DFT results

In experiments on BaTiO3 (P4mm), the volume is 12.86 Å³/atom (diffraction). Within vdW-DF3-opt2, tetragonal perovskite BaTiO3 is found to have a volume of 12.8 Å³ per atom. Within revTPSS, chalcopyrite MnGeP2 is found to have a volume of 20.1 Å³ per atom. cubic spinel ZnGa2O4 was studied in revPBE, where its volume equals 11.0 Å³ per atom. Within r2SCAN+D4, LiCu3TiS4 [P-43m] is found to have a volume of 17.9 Å³ per atom. As measured, Zr2Ag (I4/mmm) has a volume of 21.08 Å³/atom (diffraction). Within HSEsol, Zr2Ag [I4/mmm, #139] is found to have a volume of 20.8 Å³ per atom. Experiment gives CrN (Fm-3m) a volume of 8.92 Å³/atom (diffraction). Within revTPSS, rock-salt CrN is found to have a volume of 8.7 Å³ per atom. When AgInSe2 (I-42d) is measured, the volume is 27.27 Å³/atom (diffraction). tetragonal AgInSe2 was studied in LDA, where its volume equals 26.4 Å³ per atom. When Rh2CuSn (Fm-3m) is measured, the volume is 14.51 Å³/atom (diffraction). Within PBE+D3, Heusler Rh2CuSn is found to have a volume of 14.5 Å³ per atom.